Calculated properties

Ca2ZrBiO6 [P2_1/c] was studied in DFT-PBEsol, where its mean Ca-site bond distance (CN = 8) equals 2.577 Å. Sc6CoNi [Fmmm] was studied in PET-OMat-S (machine-learned potential), where its V/N equals 20 Å^3/atom. Ba3ZnAs2O [P4/mmm] was studied in DFT-PBEsol, where its E_onset (α = 10 μm⁻¹) equals 1.656 eV, its reflectance (589 nm) equals 26.76 %, its refractive index n (λ = 589 nm) equals 2.978, its k at 589 nm equals 0.663, its refractive index n (λ = 193 nm) equals 1.261 and its k at 193 nm equals 1.607. BaSrY2O5 [P-1] (-1.5% biaxial strain in the (001) plane) was studied in optPBE-vdW, where its computed E_gap equals 3.1 eV. AgTaO3 [C2/m] (at 1.5 GPa) was studied in DFT-r2SCAN, where its V/N equals 13 Å^3/atom. Measurements on AgTaO3 (R3c) at ambient pressure find a volume of 12.10 Å³/atom (diffraction). Within DFT (LDA), MgIr2Ga2 [P4/mbm] (at 1.5 GPa) is found to have an electronic density of states near the Fermi level (within about 0.2 eV) of 0.241 states/eV per atom. Within GFN1-xTB (tight binding), GeSn11 [P31m] (+3% shear strain between [0001] and [1-100]) is found to have an E_strain of 1.600 meV atom⁻¹ and a tangential stress of 0.504 GPa. Within DFT (LDA), As4GeS8 [F-43m] (at 4.5 GPa) is found to have an E_onset (α = 10 μm⁻¹) of 1.540 eV, a reflectance (589 nm) of 39.36 %, a refractive index n (λ = 589 nm) of 4.287, a k at 589 nm of 0.574, a refractive index n (λ = 193 nm) of 1.353 and a k at 193 nm of 2.373. Within GFN1-xTB (tight binding), TiS2 [Pa-3] is found to have an electronic density of states near the Fermi level (within about 0.4 eV) of 1.791 states/eV per atom, an arithmetic mean of the Voigt and Reuss shear moduli of 63.07 GPa, an E_VRH of 155.1 GPa, an energy relative to the 1T phase of -98.51 meV atom⁻¹, a Poisson's ratio (Hill) of 0.230 and a v_L (polycrystal) of 6.922 km/s. Within DFT-r2SCAN, UWB4 [Cmmm] (+1% biaxial strain in the (001) plane) (remark: doubtful) is found to have a V/N of 11 Å^3/atom. Within WC, Ir4Mg3Si [I4/mmm] (on the lattice of Ir4Zn3Si) is found to have a computed E_gap of 0.0 eV. Within MS1, MnP-type MoAs [Pnma] is found to have a computed E_gap of 0.0 eV. Within DFT-HSE06, ZrBi2Sb [Cmc21] is found to have a ΔE_f of -0.3 eV atom⁻¹. Li2MnSiSe4 [I-42m] (+2.25% biaxial strain in the (001) plane, other dimensions held) was studied in r²SCANh, where its net spin moment equals 0.6 μB per atom. Ba5ZnCd5 [Amm2] (-1% biaxial strain in the (001) plane) was studied in DFT-r2SCAN, where its V/N equals 35 Å^3/atom. Within vdW-DF-C09, Cd2Zn4SeTe5 [P3m1] is found to have a computed E_gap of 0.3 eV. BaVO2H [P4/mmm] was studied in DFT-r2SCAN, where its ΔE_f equals -2.3 eV atom⁻¹. Within MACE-MPA-0 (machine-learned potential), Sc4Mn2Fe2Si3Ge [Pm] (+3% biaxial strain in the (010) plane) (remark: doubtful: it relaxed to a cell whose proportions differ from the given one's by over 8%) is found to have an E_strain of 6.966 meV atom⁻¹ and an average in-plane stress (tensile positive) of 2.212 GPa. Ba2Pd3 [R-3m] was studied in MACE-MPA-0 (machine-learned potential), where its c44 equals 14.03 GPa, its Poisson's ratio (Hill) equals 0.356, its v_L (polycrystal) equals 2.856 km/s, its v_t (polycrystal) equals 1.350 km/s and its Debye characteristic temperature from elastic data equals 145.2 K. Within DFT-r2SCAN, TiAlCo2 [P4/mmm] is found to have a c12 of 88.11 GPa, a c13 of 119.7 GPa, a c33 of 278.8 GPa, a c44 of 123.3 GPa, a largest atomic spin magnetic moment of 0.864 μB and a Poisson's ratio (Hill) of 0.244. Experiment gives TiAlCo2 (Fm-3m) an ordered moment of 0.35 μB (for Co). Nb3Ru4In [R-3m] (+1.5% biaxial strain in the (0001) plane) was studied in r²SCAN+D3(BJ)-ATM, where its V/N equals 16 Å^3/atom. C3Te2 [Cmce] (at 8 GPa) was studied in rev-vdW-DF2, where its electronic density of states near the Fermi level (within about 0.4 eV) equals 0.366 states/eV per atom. A15 Nb3Si (+1.6% uniaxial strain along [001]) was studied in AM05, where its electronic density of states near the Fermi level (within about 0.2 eV) equals 1.266 states/eV per atom. Within DFT-r2SCAN, Ba2SrLu4O9 [R32] (at 20 GPa) is found to have a hole conductivity effective mass (directional harmonic mean) of 1.108 mₑ.